Within DFT (PBEsol), a (100) slab of YAgTe2 (P-42_1m) (slab thickness = 3.5 Å) is found to have a computed smallest direct gap of 0.969 eV.

Within DFT (PBE), a (010) slab of Au2O3 (Fdd2) (slab thickness = 9.7 Å) is found to have a computed smallest direct gap of 0.246 eV.

Measurements on bulk CaMgSi (Pnma) find a band gap of 0.26 eV (photoemission). A (001) slab of CaMgSi (Pnma) (slab thickness = 4.1 Å) was studied in HSE06 hybrid DFT, where its computed smallest direct gap equals 0.761 eV.

A (11-20) slab of CdHgZnSe3 (P3m1) (slab thickness = 8.4 Å) was studied in HSE06 hybrid DFT, where its computed smallest direct gap equals 2.051 eV.

A sheet of MoSeTe (P-3m1) (1 layer) was studied in rev-vdW-DF2, where its computed smallest direct gap equals 1.329 eV.

Measurements on bulk SnS1.25Se0.75 (alloy, P-3m1) find an optical gap of 1.71 eV (300 K, piezoreflectance). A two-dimensional structure of Sn4S5Se3 (Pm) (2-layer) was studied in GLLB-SC, where its computed smallest direct gap equals 1.714 eV.

Measurements on SnO (P4/nmm) find a smallest direct gap of 2.27 eV. SnO (Pmn2_1) was studied in LDA (VWN), where its computed smallest direct gap equals 1.868 eV.

When bulk MgSiO3 (enstatite, Pbca) is measured, the band gap is 8.8 eV (300 K, normal-incidence specular reflectance). Within HSE06@PBE, a (100) slab of MgSiO3 (C2/m) (slab thickness = 10.4 Å) is found to have a computed smallest direct gap of 4.867 eV.

Within DFT (PBE), Mg2CdZnO4 (R3m) is found to have a computed smallest direct gap of 1.382 eV.

A two-dimensional structure of CdI2-type MgI2 (P-3m1) (3-layer) was studied in HSE06+D3(BJ), where its computed smallest direct gap equals 4.902 eV.

A (010) slab of In4P3As (Cm) (slab thickness = 4.2 Å) was studied in HSE06@PBE, where its computed smallest direct gap equals 2.619 eV.

The (001) surface of ZnAs (Pbca) (7.6 Å film) was studied in PBE+D3, where its computed smallest direct gap equals 0.969 eV.